{"compound": "Fr2CsK3Br6", "space_group": "C2/m", "method": "HSE", "calculated smallest valence-to-conduction band gap at the same k-point [eV]": 5.200}
{"compound": "Ir2Si3", "space_group": "P63/mmc", "method": "r²SCAN", "density [g/cm^3]": 10.24, "mean nearest-neighbour (NN) spacing [angstrom]": 2.429, "unit-cell edge length a [angstrom]": 3.779, "unit-cell edge length c [angstrom]": 12.29, "⟨dNN⟩ (Ir site, 8-fold coordination) [angstrom]": 2.508}
{"compound": "Mn2FeNi", "space_group": "Pmm2", "system": "at 4 GPa", "method": "HSE", "cell volume per atom [Å³ per atom]": 9.9}
{"compound": "Sb2Se3 (antimony triselenide)", "space_group": "P21/m", "method": "GGA-PBEsol", "formation energy from the elements [eV atom⁻¹]": -0.23, "expt.": "Sb2Se3 (Pnma): formation enthalpy = -128.7 kJ/mol (298.15 K, weighted average of two determinations, calorimetry)"}
{"compound": "dhcp palladium", "space_group": "P63/mmc", "system": "uniaxial [11-20] strain of -0.8%", "method": "r²SCAN", "remark": "without LO-TO splitting", "ω_max(Γ) [cm-1]": 219}
{"compound": "Pb4SnSTe4", "space_group": "R-3m", "method": "optB88-vdW", "cell volume per atom [Å³ per atom]": 32.9}
{"compound": "AgZn2Al", "space_group": "I-4m2", "method": "HSE", "remark": "without LO-TO splitting", "ω_max(Γ) [cm-1]": 219}
{"compound": "PdMn7", "space_group": "Fm-3m", "system": "(001) biaxial strain, ε = -1%", "method": "PBEsol+SOC", "remark": "doubtful", "near-Fermi-level density of states (DOS, window half-width ≈ 0.2 eV) [states/eV per atom]": 1.509}
{"compound": "Sc2InAlN4", "space_group": "Pm", "system": "+1% biaxial strain in the (010) plane", "method": "evGW@r2SCAN", "calculated smallest valence-to-conduction band gap at the same k-point [eV]": 3.237}
{"compound": "orthorhombic lanthanum scandate", "space_group": "Pnma", "system": "(001) biaxial strain, ε = -0.8%", "method": "HSE", "cell volume per atom [Å³ per atom]": 13.1, "expt.": "unstrained LaScO3 (Pnma): volume = 13.31 Å³/atom (diffraction)"}
{"compound": "SiP (silicon phosphide)", "space_group": "R-3m", "system": "(0001) biaxial strain, ε = +2%", "method": "HSE06+D3(BJ)", "calculated smallest valence-to-conduction band gap at the same k-point [eV]": 2.237, "expt.": "unstrained SiP (Cmc21): band gap = 1.71 eV"}
{"compound": "AgAlSn", "space_group": "F-43m", "method": "r²SCAN", "density [g/cm^3]": 6.415, "mean nearest-neighbour (NN) spacing [angstrom]": 2.773, "unit-cell edge length a [angstrom]": 6.403, "⟨dNN⟩ (Ag site, 8-fold coordination) [angstrom]": 2.773}
{"compound": "Ta2WSiC4", "space_group": "P3m1", "system": "-0.8% biaxial strain in the (0001) plane", "method": "DFT-LDA", "calculated bandgap energy [eV]": 0.00}
{"compound": "RuPt", "space_group": "P4/nmm", "method": "SevenNet-0 (machine-learned potential)", "formation energy from the elements [eV atom⁻¹]": 0.01}
{"compound": "CaIrRhO6", "space_group": "P312", "method": "GGA-PBEsol", "B0 [GPa]": 103}
{"compound": "In2Ga5P3As4", "space_group": "R3m", "method": "HISS", "calculated bandgap energy [eV]": 1.74}
{"compound": "Nb2RuMo2", "space_group": "I4/mmm", "method": "r²SCAN", "near-Fermi-level density of states (DOS, window half-width ≈ 0.2 eV) [states/eV per atom]": 0.706, "Drude plasma energy ħω_p averaged over directions [eV]": 4.915, "ħω_p,ab [eV]": 5.201, "ωp ∥ c [eV]": 4.287, "direction-averaged ρλ [10⁻¹⁶ Ω m²]": 11.03, "bulk resistivity × MFP, basal plane [10⁻¹⁶ Ω m²]": 9.922}
{"compound": "wurtzite zinc oxide", "system": "under +4.5% shear between [1-100] and [11-20]", "method": "LAK", "calculated bandgap energy [eV]": 1.41, "expt.": "unstrained ZnO (wurtzite, P63mc): band gap = 3.4 eV (300 K)"}
{"compound": "BaZnOPo", "space_group": "P63mc", "method": "PET-MAD-S 1.6 (machine-learned potential)", "B0 [GPa]": 47}
{"compound": "RbSr2O6I", "space_group": "R-3", "method": "r2SCAN+D4", "directionally averaged hole effective mass (harmonic mean) [mₑ]": 2.762}
{"compound": "CsRb3Se2", "space_group": "P-4m2", "method": "r²SCAN", "cell volume per atom [Å³ per atom]": 45.3}
{"compound": "V2Ru2PtAu3", "space_group": "Fmmm", "method": "DFT-LDA", "magnetization M [μB per atom]": 0.19}
{"compound": "AgTl4AlSe8", "space_group": "P-42m", "method": "optPBE-vdW", "lowest zone-centre optic mode frequency (negative when imaginary) [cm-1]": 23.90}
{"compound": "CsTaTeO6", "space_group": "P312", "method": "MACE-MPA-0 (machine-learned potential)", "B0 [GPa]": 42}
{"compound": "InGaO3", "space_group": "Cmc21", "method": "SevenNet-l3i5+D3(BJ) (machine-learned potential)", "cell volume per atom [Å³ per atom]": 12.8, "expt.": "InGaO3 (P63/mmc): volume = 11.42 Å³/atom (diffraction)"}
{"compound": "B4PAsSb2", "space_group": "R3m", "system": "+1% axial strain along [11-20] at fixed cross-section", "method": "DSH", "calculated bandgap energy [eV]": 1.02}
{"compound": "BaPdF6 (barium hexafluoropalladate)", "space_group": "Fm-3m", "method": "HSE12s", "B0 [GPa]": 44}
{"compound": "SrS2", "space_group": "I4/mcm", "system": "at 3 GPa", "method": "r²SCAN", "unit-cell edge length a [angstrom]": 6.036, "unit-cell edge length c [angstrom]": 7.528, "density [g/cm^3]": 3.675, "mean nearest-neighbour (NN) spacing [angstrom]": 2.409, "distance from strontium to the closest atom in its first coordination shell [angstrom]": 3.046, "longest Sr–X distance (X = first-shell neighbor) [angstrom]": 3.046, "expt.": "SrS2 (I4/mcm) at ambient pressure: a = 6.095, c = 7.616 Å (cell quoted from ICSD entry 642)"}
{"compound": "Ag2Al2Se3Te", "space_group": "C2", "method": "SevenNet-0+D3(BJ) (machine-learned potential)", "formation energy from the elements [eV atom⁻¹]": -0.50}
{"compound": "Ti2GeO", "space_group": "R3m", "method": "GGA-PBEsol", "cell volume per atom [Å³ per atom]": 12.5}
{"compound": "CuGaBr4", "space_group": "I-4", "method": "HSE", "calculated smallest valence-to-conduction band gap at the same k-point [eV]": 3.408, "directionally averaged hole effective mass (harmonic mean) [mₑ]": 1.633}
{"compound": "Sr5MgS6", "space_group": "C2/m", "method": "HSE", "remark": "without LO-TO splitting", "ω_max(Γ) [cm-1]": 265}